[HSE06] SnCu2Se2S (Cc, #9): calculated least direct gap = 0.34 eV
[HSE06] CaGeO3 (I41/a): calculated least direct gap = 4.65 eV
[B3LYP] Si2Se (Cmcm): calculated least direct gap = 1.31 eV, calculated band gap with spin-orbit coupling = 1.30 eV, density = 2.11 g/cm³, energy above competing phases = 66 meV/atom
[r2SCAN] ZnCdSi2P4 (I-4, #82): calculated least direct gap = 1.71 eV
[HSE06] In5As3Se3 (Cm): calculated least direct gap = 1.12 eV
[r2SCAN+rVV10] Rb3ZrS3 (C2/m): calculated least direct gap = 0.74 eV
[HSE06+D3] CdAg2SiTe3S (P1, #1): calculated least direct gap = 1.78 eV, calculated band gap with spin-orbit coupling = 1.64 eV, density = 5.81 g/cm³, energy above competing phases = 60 meV/atom
[HSE06] ZnCuAgSiTe4 (I-4, #82): calculated least direct gap = 1.60 eV, calculated band gap with spin-orbit coupling = 1.39 eV
[HSE06] Mg3Ca4H14 (P-62m, #189): calculated least direct gap = 4.29 eV
[HSE06] InCuSeS (I212121, #24): calculated least direct gap = 1.06 eV, density = 5.19 g/cm³, energy above competing phases = 6 meV/atom [experiment: InCuSeS (alloy, I-42d): band gap 1.2 eV]
[HSEsol] Zn3PBr2Cl (Pm, #6): calculated least direct gap = 2.69 eV, calculated band gap with spin-orbit coupling = 2.68 eV, density = 3.93 g/cm³, energy above competing phases = -3 meV/atom
[HSE06] NaAsF6 (R-3, #148): calculated least direct gap = 8.41 eV